Computed values

* cinnabar-type mercury(II) selenide in No. 154: rev-vdW-DF2 calculated smallest direct gap 0.648 eV [experimental value: HgSe (F-43m): band gap = 0.0 eV (zero-gap material)]
* Cs<sub>3</sub>Cl<sub>2</sub>Br in No. 164: TPSS calculated band gap 5.21 eV
* GaIn<sub>4</sub>N<sub>5</sub> in No. 82: HSE06 calculated band gap 0.89 eV [experimental value: Ga0.2In0.8N (alloy, P63mc): band gap = 0.98 eV (film, 10 K, photoluminescence)]
* SnHfSe<sub>4</sub> in No. 164, -1% biaxial strain in the (0001) plane: optB88-vdW energy relative to the unstrained cell 2.178 meV/atom, mean in-plane stress, positive in tension -1.323 GPa
* Ca<sub>4</sub>PSe<sub>2</sub>Cl in No. 139: BLYP formation energy -1.99 eV/atom
* Sn<sub>6</sub>ScMg in No. 123: SOGGA11 volume 25.9 Å³/atom
* urea (CH4N2O) in P-421m: rVV10 volume 8.7 Å³/atom [experimental value: volume = 9.12 Å³/atom (100 K, diffraction)]
* WNbS<sub>3</sub>Se in No. 156: r2SCAN+D3(BJ) formation energy -1.04 eV/atom
* ZnBe<sub>2</sub>SSe<sub>2</sub> in No. 36: HSE06 calculated band gap 4.18 eV
* MgSc<sub>2</sub>GeO<sub>5</sub> in No. 156: HSE06 calculated band gap 3.13 eV
* Li2NbVS4 in P-6m2: TM (remark: doubtful: the cell isn't fully relaxed) electron effective mass 0.91 m_e
* Sn<sub>2</sub>LaKO<sub>6</sub> in No. 121, -2% biaxial strain in the (001) plane: PBEsol calculated smallest direct gap 1.960 eV
* Pb<sub>4</sub>Ni<sub>3</sub>Pt<sub>2</sub> in No. 156, on the lattice of Pt2Ni3Sn4: MACE-MPA-0 (machine-learned potential) bulk modulus 154 GPa
* Mo<sub>2</sub>W<sub>2</sub>SSe<sub>7</sub> in No. 156, +1% biaxial strain in the (0001) plane: HSE06@PBE calculated band gap 0.86 eV
* Ag4Pb in C2/m: r2SCAN+SOC formation energy 0.08 eV/atom
* V<sub>4</sub>Ta<sub>3</sub>Hf in No. 123, on the lattice of HfTa3Mo4: PBEsol density of states within about 0.2 eV of the Fermi level 1.865 states/eV per atom
* Zn<sub>4</sub>BeMgS<sub>6</sub> in No. 8: PET-MAD-S 1.6 (machine-learned potential) lowest optical phonon at the zone centre (negative if imaginary) 78.42 cm⁻¹
* Ag<sub>3</sub>Cd in No. 194, +1.5% biaxial strain in the (0001) plane, other dimensions held: PBEsol calculated band gap 0.00 eV
* Cu<sub>2</sub>CeSi<sub>2</sub> in No. 139, at 12 GPa: r2SCAN lowest optical phonon at the zone centre (negative if imaginary) 98.48 cm⁻¹
* RbReO<sub>4</sub> (rubidium perrhenate) in No. 88, +2% biaxial strain in the (100) plane: r2SCAN lowest optical phonon at the zone centre (negative if imaginary) 42.49 cm⁻¹, mean electronic relative permittivity 2.533, long-wavelength refractive index (mean over directions) 1.591
* NbCs<sub>2</sub>O<sub>3</sub>F in No. 107: vdW-DF2 (remark: without LO-TO splitting) highest zone-center phonon 744 cm-1
* WP (tungsten monophosphide) in No. 109: HSEsol density of states within about 0.2 eV of the Fermi level 0.425 states/eV per atom, mean Fermi velocity 5.626 10⁵ m/s
* rhombohedral sodium azide: MACE-MPA-0 (machine-learned potential) formation energy -0.21 eV/atom [experimental value: formation enthalpy = 21.71 kJ/mol, or 0.05625 eV/atom (298 K)]
* MoNi3Co2 in P-6m2: MACE-MPA-0 (machine-learned potential) bulk modulus 217 GPa